Computed values

Q: What does PBE+D3(BJ) give for MgCl2 (space group Cmcm)?
A: The lowest optical phonon at the zone centre (negative if imaginary) is 74.35 cm⁻¹, the mean electronic relative permittivity is 2.677 and the long-wavelength refractive index (mean over directions) is 1.636.
In the lab, MgCl2 (hexagonal) shows a refractive index of 1.59 (at 589 nm, lower of two listed values).

Task: estimate the RPBE result for TiZrCa2O6 (space group P4mm) (remark: doubtful).
Answer: hole mass (harmonic mean over directions) 1.645 m_e

Q: What does r2SCAN give for PbSi3C3Sn (space group P3m1) ((0001) plane strained biaxially by +1.6%, remaining dimensions unchanged)?
A: The theoretical band gap is 0.00 eV.

Q: What does Tersoff (force field) give for silica (space group Ima2) (-1.2% biaxial strain parallel to (001))?
A: The volume is 18.5 Å³/atom.
Experiment gives unstrained SiO2 (P3221) a volume of 12.56 Å³/atom (298 K, diffraction).

Q: What does PET-OMat-S (machine-learned potential) give for Hf3WO8 (space group P2/m)?
A: The lowest optical phonon at the zone centre (negative if imaginary) is -390.8 cm⁻¹.

Q: What does MACE-MPA-0 (machine-learned potential) give for ZrTiGe2S8 (space group Immm)?
A: The formation energy is -0.63 eV/atom.

Task: estimate the PBE+U result for LiFeHf2F11 (space group C2/m).
Answer: formation energy -3.76 eV/atom

Task: estimate the r2SCAN result for Ga3As2Sb (space group I-4m2) (lattice fixed to that of Al3As2Sb).
Answer: shear modulus (Hill average) 40.75 GPa, Young's modulus (Hill average) 100.2 GPa, elastic constant C11 122.5 GPa, elastic constant C12 20.58 GPa and elastic constant C13 41.93 GPa

Task: estimate the optB88-vdW result for BAl3Sb4 (space group Pmm2).
Answer: volume 27.4 Å³/atom

Q: What does r2SCAN give for BiAlSr2O6 (space group P4/mmm) (remark: doubtful)?
A: The density of states within about 0.2 eV of the Fermi level is 0.040 states/eV per atom.

Q: What does r2SCAN+rVV10 give for Ni8As6BiSb (space group Fmm2)?
A: The density of states within about 0.4 eV of the Fermi level is 0.563 states/eV per atom.

Task: estimate the MACE-MPA-0+D3(BJ) (machine-learned potential) result for Al2CdSiO6 (space group P-3m1).
Answer: lowest optical phonon at the zone centre (negative if imaginary) 59.94 cm⁻¹